We ran DFT-LDA on the (100) surface of Al2Cu (space group C2/m) (13.4 Å film) and found that its electronic density of states near the Fermi level (within about 0.2 eV) is 0.340 states/eV per atom. When the In₂GaAs₂Sb(010) surface (space group Imm2) (19.3 Å thick layer) is calculated with HSE06+D3(BJ), the ionisation energy is 4.91 eV. We ran r2SCAN meta-GGA on a freestanding sheet of ZrSeTe (space group P3m1) (layer count 5) (remark: doubtful) and found that its vacuum work function is 4.98 eV. We ran HSE06 hybrid DFT on the (11-20) surface of NaBiS2 (space group R-3m) (16.1 Å film) and found that its calculated band gap Eg is 2.21 eV. In the lab, NaBiS2 (alloy, Fm-3m) shows a band gap of 1.4 eV (nanostructure, optical absorption).